Calculated properties

## Ta4Co2N (space group Fd-3m), Cu substituting for Co, 1 in 8
PBE results
lattice constant a: 11.61 Å
mean distance from the doped site to its 12 nearest neighbours: 2.762 Å
change in volume per atom: 0.270 %

## BAl₃As₄ (space group Amm2), silicon on the boron site, sublattice concentration 1/4
PBEsol results
lattice constant a: 3.915 Å
lattice constant b: 7.804 Å
lattice constant c: 11.00 Å
mean distance from the doped site to its 4 nearest neighbours: 2.482 Å
change in volume per atom: 2.464 %

## CrB-type CaSi, gallium on the silicon site, 12.5% Ga doping
PBEsol results
lattice constant a: 4.470 Å
lattice constant b: 10.71 Å
lattice constant c: 3.912 Å
mean distance from the doped site to its 2 nearest neighbours: 2.485 Å
change in volume per atom: 1.423 %

## PbGeAs₂ (space group Cm)
PBE+D3(BJ) results
lattice constant a: 15.47 Å
lattice constant b: 4.055 Å
lattice constant c: 9.721 Å
density: 7.059 g/cm³
mean distance to the nearest neighbour: 2.599 Å
β of the conventional cell: 96.02 °

## HfSn4S7Se3 (space group P1)
PBE+D3(BJ) results
lattice constant a: 3.703 Å
lattice constant b: 8.656 Å
lattice constant c: 11.53 Å

## ZnAg₂SiO₄ (space group Pc)
r2SCAN results
lattice constant a: 5.485 Å
lattice constant b: 5.447 Å
lattice constant c: 8.792 Å
expt.: a = 5.42 Å (powder X-ray diffraction, on the paper's own axes)

## B1 ZrN
PBEsol results
lattice constant a: 4.554 Å
density: 7.399 g/cm³
mean distance to the nearest neighbour: 2.277 Å
shortest distance between two atoms: 2.277 Å
expt.: a = 4.61 Å (rock salt), density 7.3 g/cm³ (rocksalt, X-ray density)

## ordered Ba₀.₅Sr₀.₅Ti₀.₅Zr₀.₅O₃ (space group F4̄3m), nitrogen on the oxygen site, 8.33% N doping
PBEsol results
lattice constant a: 8.116 Å
mean distance from the doped site to its 2 nearest neighbours: 2.068 Å
change in volume per atom: 0.660 %

## CrNaSe₂ (space group R3̄m), tellurium on the selenium site, sublattice concentration 1/14
r2SCAN results
lattice constant a: 3.785 Å
lattice constant c: 20.43 Å
mean distance from the doped site to its 3 nearest neighbours: 2.713 Å
change in volume per atom: 1.936 %

## SnNbS₂Se₂ (space group P3m1), antimony on the niobium site, sublattice concentration 1/4
rev-vdW-DF2 results
lattice constant a: 3.692 Å
lattice constant c: 12.01 Å
mean distance from the doped site to its 6 nearest neighbours: 2.712 Å
change in volume per atom: 3.858 %

## In₆Te₃Se₂S (space group P3m1)
r2SCAN+D3(BJ) results
lattice constant a: 4.153 Å
lattice constant c: 25.79 Å

## Ga₂ScN₃ (space group P3m1)
LDA results
lattice constant a: 3.240 Å
lattice constant c: 15.76 Å

## ordered MoS₀.₅SeTe₀.₅ (space group P3m1), bromine on the selenium site (site 1 of 2), sublattice concentration 1/8
PBE+D3(BJ) results
lattice constant a: 3.290 Å
lattice constant c: 12.83 Å
mean distance from the doped site to its 3 nearest neighbours: 2.580 Å
change in volume per atom: -0.277 %

## orthorhombic TiCaO₃ (space group Pnma)
PBEsol results
lattice constant a: 5.442 Å
lattice constant b: 7.602 Å
lattice constant c: 5.344 Å
density: 4.084 g/cm³
mean distance to the nearest neighbour: 2.027 Å
shortest distance between two atoms: 1.949 Å
expt.: a = 3.8 Å (perovskite, pseudocubic cell, true symmetry lower, on the paper's own axes), density 3.98 g/cm³ (perovskite)

## Ni₃PtCo₃Fe (space group P4̄m2), copper on the cobalt site (next to 4 Co, 4 Ni and 4 Pt), sublattice concentration 1/12
PBEsol results
lattice constant a: 3.574 Å
lattice constant c: 6.997 Å
mean distance from the doped site to its 12 nearest neighbours: 2.555 Å
change in volume per atom: 0.274 %

## CdS (space group P63/mmc)
PBEsol results
lattice constant a: 3.815 Å
lattice constant c: 6.376 Å
density: 5.971 g/cm³
mean distance to the nearest neighbour: 2.719 Å
shortest distance between two atoms: 2.719 Å
expt.: CdS (P63mc): density 4.82 g/cm³ (300 K)

## Ge₅Si₉ (space group R3m)
PBE results
lattice constant a: 3.935 Å
lattice constant c: 67.42 Å

## Pt₃TaS₂Se₆ (space group Pm), antimony on the sulfur site (next to 2 Pt and 1 Ta), sublattice concentration 1/6
PBE+D3(BJ) results
lattice constant a: 8.173 Å
lattice constant b: 3.639 Å
lattice constant c: 8.280 Å
mean distance from the doped site to its 3 nearest neighbours: 2.734 Å
change in volume per atom: 0.220 %

## TiSSe, 2D sheet
LDA results
lattice constant a: 3.378 Å
mean distance to the nearest neighbour: 2.421 Å
height between the outermost atoms: 2.953 Å
mean distance from S to its 3 nearest neighbours: 2.366 Å

## In₃SrNaP₄ (space group P4̄3m), lead on the sodium site, sublattice concentration 1/4
r2SCAN results
lattice constant a: 6.370 Å
mean distance from the doped site to its 4 nearest neighbours: 2.655 Å
change in volume per atom: 3.669 %

## MnCrO₄ (space group Cmmm), chlorine on the oxygen site (next to 1 Cr and 2 Mn), sublattice concentration 1/16
PBEsol results
lattice constant a: 6.172 Å
lattice constant b: 6.441 Å
lattice constant c: 2.891 Å
mean distance from the doped site to its 3 nearest neighbours: 2.204 Å
change in volume per atom: 4.783 %

## BP (space group P3m1), oxygen on the phosphorus site (site 1 of 2), sublattice concentration 1/18
rev-vdW-DF2 results
lattice constant a: 3.174 Å
lattice constant c: 7.083 Å
mean distance from the doped site to its 3 nearest neighbours: 1.596 Å
change in volume per atom: -3.049 %

## ordered W₀.₅Mo₀.₅SeS (space group P6̄m2)
rev-vdW-DF2 results
lattice constant a: 3.231 Å
lattice constant c: 12.74 Å

## Zr3NbN4 (space group Cmmm)
PBEsol results
lattice constant a: 6.365 Å
lattice constant b: 9.015 Å
lattice constant c: 3.191 Å

## In₂AuCo (space group Cmmm)
PBE results
lattice constant a: 5.538 Å
lattice constant b: 9.617 Å
lattice constant c: 9.276 Å
density: 9.792 g/cm³
mean distance to the nearest neighbour: 2.766 Å
mean distance from Co to its 10 nearest neighbours: 2.784 Å

## ZnS (space group R3m)
PBEsol results
lattice constant a: 3.787 Å
lattice constant c: 37.19 Å
expt.: a = 3.82, c = 37.44 Å (12R, hexagonal axes)

## zinc-blende CdTe, manganese on the cadmium site, sublattice concentration 1/16
PBEsol results
lattice constant a: 6.478 Å
mean distance from the doped site to its 4 nearest neighbours: 2.688 Å
change in volume per atom: -0.881 %

## AlIn₅PAs₅ (space group P1)
PBEsol results
lattice constant a: 4.235 Å
lattice constant b: 7.324 Å
lattice constant c: 11.19 Å

## NiCo₂Fe (space group P4/mmm), copper on the iron site, 25% Cu doping
PBEsol results
lattice constant a: 3.462 Å
lattice constant c: 3.530 Å
mean distance from the doped site to its 12 nearest neighbours: 2.468 Å
change in volume per atom: 0.029 %

## RuZrP (space group Pnma), hafnium on the zirconium site, 12.5% Hf doping
r2SCAN results
lattice constant a: 6.440 Å
lattice constant b: 3.876 Å
lattice constant c: 7.314 Å
mean distance from the doped site to its 11 nearest neighbours: 2.853 Å
change in volume per atom: -0.272 %

## B₆P (space group R3̄m)
PBE results
lattice constant a: 5.993 Å
lattice constant c: 11.85 Å
density: 2.590 g/cm³
mean distance to the nearest neighbour: 1.769 Å
shortest distance between two atoms: 1.740 Å
expt.: a = 5.992, c = 11.861 Å (rhombohedral, ceramic, hexagonal setting, powder X-ray diffraction), density 2.6 g/cm³ (crystal or theoretical maximum density)

## PbSi₂Ge₃ (space group F222)
PBE results
lattice constant a: 5.819 Å
lattice constant b: 5.820 Å
lattice constant c: 17.90 Å
density: 5.273 g/cm³
mean distance to the nearest neighbour: 2.502 Å
mean distance from Pb to its 4 nearest neighbours: 2.708 Å